* Fe4CoIn2 in R-3m, +1.5% uniaxial strain along [0001], other dimensions held: PBEsol magnetic moment per atom 1.45 μB/atom
* PtLaSn2 in #63: r2SCAN formation energy per atom -0.87 eV/atom
* PdNiRu2Si2 in #123: PBEsol electronic density of states near the Fermi level (within about 0.2 eV) 0.821 states/eV per atom, Hill-averaged shear modulus GH 90.97 GPa, VRH-averaged elastic modulus E 240.6 GPa, C11 321.4 GPa, C12 180.5 GPa, C13 171.1 GPa
* PdRuCr6 in #200: RPA@r2SCAN formation energy per atom 0.13 eV/atom
* CaF2-type nickel disilicide: PBEsol bulk modulus B 159 GPa
* LaAlTeSe in Pm, -1.5% uniaxial strain along [010]: PBEsol calculated band gap Eg 0.18 eV
* Hg2Cd2SeTe3 in #46: PBEsol V/N 33.0 Å³/atom
* bromotrifluoromethane (CBrF3) in #36: rev-vdW-DF2 V/N 17.2 Å³/atom [measured: CBrF3 (P21/c): volume 17.63 Å³/atom (2 K, diffraction)]
* TiZr2S2Se4 in #156, -2% isotropic strain within the (0001) plane: HSE06+D3(BJ) (remark: doubtful) calculated band gap Eg 0.24 eV
* SiC2O4 in #15: LDA harmonic average of the effective mass of holes over crystal directions 3.198 m_e
* Bi2Ge2O7 in #227, -1.2% uniaxial strain parallel to [001]: PET-OMAD-S+D3(BJ) (machine-learned potential) strain energy per atom 1.147 meV atom⁻¹, tension-positive uniaxial stress -2.604 GPa
* ZrAl2PbO6 in #38: SevenNet-l3i5 (machine-learned potential) (remark: without LO-TO splitting) highest optical phonon frequency at Γ 737 cm⁻¹
* inverse spinel Mg2TiO4 in Imma, +3% biaxial strain in the (010) plane: r2SCAN electron effective mass m* 1.38 m_e
* Cu3Ti2 in #139: r2SCAN (remark: doubtful) V/N 13.6 Å³/atom [measured: volume 13.77 Å³/atom (diffraction)]
* WMoC2 in #187: HSE06 V/N 10.2 Å³/atom
* TaCo6Cu in P4/mmm: vdW-DF-cx electronic density of states near the Fermi level (within about 0.2 eV) 1.062 states/eV per atom, near-EF spin polarization -78.43 %, largest local magnetic moment (spin contribution) 1.689 μB
* C5H5N3O in P-1: SevenNet-0+D3(BJ) (machine-learned potential) (remark: doubtful: it relaxed to a cell whose proportions differ from the given one's by over 8%) V/N 9.9 Å³/atom [measured: volume 9.62 Å³/atom (122 K, diffraction)]
* Zn2MgO3 in #119: LDA V/N 11.6 Å³/atom
* Si4AsN3O2 in Cc, P1 order with 31% unlike pairs: PBEsol harmonic average of the effective mass of holes over crystal directions 2.058 m_e, Hill-averaged shear modulus GH 73.94 GPa, VRH-averaged elastic modulus E 181.5 GPa, frequency of the highest optical mode at Γ in the computed cell 1019 cm⁻¹, energy per atom referenced to the P1-ordered phase with 54% unlike pairs -58.27 meV atom⁻¹, Poisson's ratio from the Hill-averaged bulk and shear moduli 0.227
* Hg2TlAlCl4 in Cm: PBEsol V/N 30.8 Å³/atom
* Ni2Fe3Pd2 in #160: PBEsol V/N 12.2 Å³/atom
* MnIn3Mg2S8 in #166: SevenNet-l3i5 (machine-learned potential) V/N 22.2 Å³/atom
* SrCrO2 in P4/mmm, -1% biaxial strain in the (100) plane: HSE06 magnetic moment per atom 0.00 μB/atom
* PbBaO2 in #123: r2SCAN θD from the mean sound velocity 275.0 K